Simulation summary

FeTa4Te4 [Pbam] was studied in r2SCAN+rVV10, where its Te 5p orbital occupancy per atom equals 4.3 and its E_F-referenced center of mass of the occupied Te 5p partial DOS equals -3.06 eV.

Within r2SCAN+rVV10, trigonal Ti3Te4Se2 [P3m1, #156] is found to have an average interband contribution to Im(ε) in the 800–2500 nm range of 21.

monoclinic InRb5Br6 [C2/m, #12] was studied in r2SCAN+rVV10, where its volume equals 39.3 Å³/atom.

Within r2SCAN+rVV10, K2Pu2SnS6 [C2/m] is found to have an average Bader charge of K of 0.82 e, an average Bader charge of Pu of 1.83 e, an average Bader charge of Sn of 1.67 e and an average Bader charge of S of -1.16 e.

monoclinic SnInNb3 [P2_1/m, #11] was studied in r²SCAN, where its calculated band gap E_g equals 0.00 eV.

monoclinic Zr2SrF10 [C2/c, #15] was studied in r²SCAN, where its average Bader charge of Sr equals 1.78 e, its average Bader charge of Zr equals 2.89 e and its average Bader charge of F equals -0.76 e.

Within r²SCAN, tetragonal RhLaSr2 [P4/nmm, #129] (remark: metallic, and in good metals electrons carry most of the heat) is found to have a K/μ of 2.03, a compressional wave velocity of 2.93 km s⁻¹, a shear sound velocity of 1.60 km s⁻¹, an average elastic wave velocity v_m of 1.78 km s⁻¹, a θ_D of 155 K and an amorphous limit of the lattice thermal conductivity of 0.29 W m⁻¹ K⁻¹.

Within r2SCAN+rVV10, cubic PbNa6Br8 [Fm-3m, #225] is found to have an energy separation between the two highest valence bands of 0.88 eV.

Li2CaHfF8 [I-4] was studied in r2SCAN shifted to the HSE06 gap, where its n(E ⊥ c) at 589 nm equals 1.49 and its index of refraction along c at a wavelength of 589 nm equals 1.50.

Within r²SCAN, tetragonal ScLa2Ca [P4/mmm, #123] is found to have a formation energy from the elements of 0.08 eV atom⁻¹.

Within r2SCAN+U, monoclinic Co2SrO4 [P2_1/m, #11] is found to have a volume of 11.1 Å³/atom.

Within r²SCAN, monoclinic Sn2ZnSr2 [C2/m, #12] is found to have an unscreened Drude plasma energy of 1.35 eV, a minimum unscreened plasma energy over polarizations of 1.05 eV, a lowest plasmon energy ħω_pl of 11.46 eV, an absorptance averaged over the solar spectrum in the opaque limit of 50 %, a VLT (10 nm film) of 18 % and a hyperbolic spectral bandwidth Δ(ħω) of 0.00 eV.

CuAs2O4 [P42/mbc] was studied in r2SCAN shifted to the HSE06 gap, where its n(E ⊥ c) at 589 nm equals 1.89 and its index of refraction along c at a wavelength of 589 nm equals 2.00. When CuAs2O4 (P42/mbc) is measured, the refractive index is 1.9 (in the basal plane, mineral optics in visible light) and the refractive index is 2.12 (along c, mineral optics in visible light).

ScPd5Pt6 [Immm] was studied in r²SCAN, where its Pd–Pd nearest-neighbor distance equals 2.76 angstrom, its minimum scandium–palladium bond distance d_min equals 2.76 angstrom and its Pt–Pt nearest-neighbor distance equals 2.77 angstrom.

rhombohedral Fe7W6 [R-3m, #166] was studied in r²SCAN, where its partial DOS of W 5d states at E_F per eV and W atom equals 0.87 and its partial DOS of Fe 3d states at E_F per eV and Fe atom equals 0.80.

monoclinic Sn3CuAg4Se8 [C2/m, #12] was studied in HSE06, where its calculated band gap E_g equals 0.00 eV.

Within r²SCAN, Ba2Zn5Ge3 [Ibam] is found to have an average interband contribution to Im(ε) in the 800–2500 nm range of 31.

monoclinic C16H13ClN2O3 [Cc, #9] was studied in HSE06, where its calculated band gap E_g equals 3.21 eV.

tetragonal AlMn5V4 [P4/mmm, #123] was studied in r²SCAN, where its Re(ε) at 633 nm equals 4.4 and its Im(ε) at 633 nm equals 17.

orthorhombic Rh6NbTi5 [Immm, #71] was studied in r²SCAN, where its reflectivity at 450 nm equals 51 %, its reflectivity at 550 nm equals 55 %, its reflectivity at 633 nm equals 59 % and its reflectivity at 650 nm equals 60 %.

orthorhombic SnCa7Ge2N2 [Cmmm, #65] was studied in r²SCAN, where its formation energy from the elements equals -0.88 eV atom⁻¹.

orthorhombic Zn5Ag7Sr [Imm2, #44] was studied in r²SCAN, where its ε_2^inter(3 eV) equals 4.3 and its ε_2^inter(5 eV) equals 4.4.

Within r²SCAN, Sr2YVO6 [C2/m] is found to have a formation energy from the elements of -3.18 eV atom⁻¹.

tetragonal AgLaOS [P4/nmm, #129] was studied in r²SCAN, where its volume equals 18.8 Å³/atom. Measurements on AgLaOS (P4/nmm) find a volume of 18.53 Å³/atom (diffraction).